According to AM05, Cd₂Be₂STe₃ (P3m1) has a reciprocal of the direction-averaged inverse hole effective mass of 0.267 m0.
At the PBEsol level, ordered Mo₀.₅W₀.₅O₃ (P4/n) (remark: doubtful) shows a reciprocal of the direction-averaged inverse hole effective mass of 1.833 m0.
At the r²SCAN+rVV10 level, Sc6InN7 (R-3) shows a reciprocal of the direction-averaged inverse hole effective mass of 0.452 m0.
At the r²SCAN level, ordered GaP₀.₆As₀.₄ (R3m) shows a reciprocal of the direction-averaged inverse hole effective mass of 0.190 m0.
At the r²SCAN level, Cd₃ZnHgSe₄Te (Cm) shows a reciprocal of the direction-averaged inverse hole effective mass of 0.175 m0, a largest normal-mode wavenumber at the simulation cell's Brillouin-zone center of 205.9 cm⁻¹ and an enthalpy of mixing ΔH_mix from the Cm end members Cd₃Hg₂Se₄Te and Cd₃Zn₂Se₄Te of 4.779 meV/atom.
At the PBEsol level, BiCrO₃ (bismuth chromite) (R-3c) (remark: not the ground state) shows a reciprocal of the direction-averaged inverse hole effective mass of 3.041 m0 and a maximum site-projected spin moment of 2.301 Bohr magnetons. When BiCrO3 (C2/c) is measured, the ordered moment is 2.55 μB (for Cr, by neutron diffraction).
At the LDA level, LiTlCl₂ (lithium thallium chloride) (Cmcm) shows a reciprocal of the direction-averaged inverse hole effective mass of 1.058 m0.
At the r²SCAN level, Cd₂Hg₂STe₃ (Pmm2) (remark: doubtful: the gap is so narrow that the bands may be inverted) shows a reciprocal of the direction-averaged inverse hole effective mass of 0.067 m0.
At the GAM level, SrCa2S3 (P-3m1) shows a reciprocal of the direction-averaged inverse hole effective mass of 0.579 m0, a Hill-averaged shear modulus GH of 36.06 GPa, an E_VRH of 87.98 GPa, a C11 of 98.17 GPa and a C12 of 27.91 GPa.
At the r²SCAN level, Pb₆S₂SeTe₃ (C2/m) (remark: doubtful) shows a reciprocal of the direction-averaged inverse hole effective mass of 0.135 m0.
According to r²SCAN, CdInAsS (R3m) has a reciprocal of the direction-averaged inverse hole effective mass of 0.121 m0.
At the r²SCAN+D3(BJ) level, MgCdZn₄Te₆ (magnesium cadmium zinc telluride) (P3m1) shows a reciprocal of the direction-averaged inverse hole effective mass of 0.364 m0.
At the r²SCAN+SOC level, TaInF₆ (tantalum indium fluoride) (Fm-3m) shows a reciprocal of the direction-averaged inverse hole effective mass of 1.207 m0.
According to PBEsol, AgMg₂GaSe₄ (silver magnesium gallium selenide) (I-42m) has a reciprocal of the direction-averaged inverse hole effective mass of 0.408 m0, a Hill-averaged shear modulus GH of 16.20 GPa, an E_VRH of 44.13 GPa, a C11 of 67.84 GPa and a C12 of 48.38 GPa.
At the BEEF-vdW level, BiInO₂S (P4mm) (remark: doubtful) shows a reciprocal of the direction-averaged inverse hole effective mass of 0.929 m0.
At the r²SCAN level, Pb₄HgSTe₄ (R-3m) shows a reciprocal of the direction-averaged inverse hole effective mass of 0.640 m0.